DFT results

Task: estimate the DFT-PBEsol result for MgCd2Ca2HgO6 (space group No. 8).
Answer: density 5.731 g/cm³, mean distance to the nearest neighbour 2.177 Å, lattice constant a 11.70 Å, lattice constant b 3.831 Å, lattice constant c 8.091 Å and β of the conventional cell 90.68 °

Q: What does DFT-PBE give for NiAu2O4 (space group No. 88)?
A: The density is 10.00 g/cm³, the mean distance to the nearest neighbour is 1.932 Å, the lattice constant a is 5.550 Å, the lattice constant c is 11.14 Å and the mean distance from the Au site to its 4 nearest neighbours is 2.071 Å.

Q: What does DFT-PBE give for Cu2PbP2Cl2 (space group Fmm2)?
A: The density is 4.716 g/cm³, the mean distance to the nearest neighbour is 2.353 Å, the lattice constant a is 6.606 Å, the lattice constant b is 7.755 Å and the mean distance from the Pb site to its 4 nearest neighbours is 2.866 Å.

Q: What does DFT-PBE give for Pb2Si3C5 (space group No. 156)?
A: The density is 6.838 g/cm³, the mean distance to the nearest neighbour is 1.986 Å, the lattice constant a is 3.351 Å, the lattice constant c is 13.96 Å and the mean distance from the Pb site to its 4 nearest neighbours is 2.198 Å.

Q: What does DFT-PBEsol give for PbScO3 (space group No. 221)?
A: The density is 7.268 g/cm³, the mean distance to the nearest neighbour is 2.216 Å, the lattice constant a is 4.093 Å and the mean distance from the Sc site to its 6 nearest neighbours is 2.047 Å.

Q: What does DFT-PBE give for AuGaTe2 (space group No. 160)?
A: The density is 6.801 g/cm³, the mean distance to the nearest neighbour is 2.697 Å, the lattice constant a is 4.525 Å, the lattice constant c is 21.55 Å and the mean distance from the Ga site to its 4 nearest neighbours is 2.775 Å.

Q: What does DFT-PBEsol give for PdCuNiSn (space group F-43m)?
A: The density is 10.18 g/cm³, the mean distance to the nearest neighbour is 2.640 Å, the lattice constant a is 6.098 Å and the mean distance from the Pd site to its 8 nearest neighbours is 2.640 Å.

Task: estimate the DFT-PBE result for cerium monoxide (space group No. 160) (remark: not the ground state).
Answer: density 6.226 g/cm³, mean distance to the nearest neighbour 2.367 Å, lattice constant a 3.882 Å, lattice constant c 19.14 Å and mean distance from the Ce site to its 4 nearest neighbours 2.383 Å
Measurements on CeO (Fm-3m) find a density of 7.9 g/cm³.

Q: What does PBE+D3(BJ) give for melonite (nickel ditelluride)?
A: The density is 7.990 g/cm³, the mean distance to the nearest neighbour is 2.575 Å, the lattice constant a is 3.836 Å, the lattice constant c is 5.119 Å and the shortest distance from Ni to another atom is 2.575 Å.
In experiments on it, the density is 7.575 g/cm³ (melonite, X-ray density) and a = 3.87 Å (CdI2 type).

Q: What does DFT-PBEsol give for Li2AuGa (space group No. 216)?
A: The density is 8.055 g/cm³, the mean distance to the nearest neighbour is 2.658 Å, the lattice constant a is 6.139 Å and the mean distance from the Ga site to its 8 nearest neighbours is 2.658 Å.
Experiment gives it a = 6.188 Å.

Q: What does DFT-PBE give for MgZnO2 (space group Pmn21)?
A: The density is 4.119 g/cm³, the mean distance to the nearest neighbour is 1.990 Å, the lattice constant a is 3.301 Å, the lattice constant b is 5.672 Å, the lattice constant c is 5.241 Å and the mean distance from the Mg site to its 4 nearest neighbours is 1.990 Å.

Q: What does DFT-PBEsol give for In4Al2P3Sb3 (space group No. 156)?
A: The density is 4.784 g/cm³, the mean distance to the nearest neighbour is 2.572 Å, the lattice constant a is 4.299 Å, the lattice constant c is 21.06 Å and the mean distance from the P site to its 4 nearest neighbours is 2.572 Å.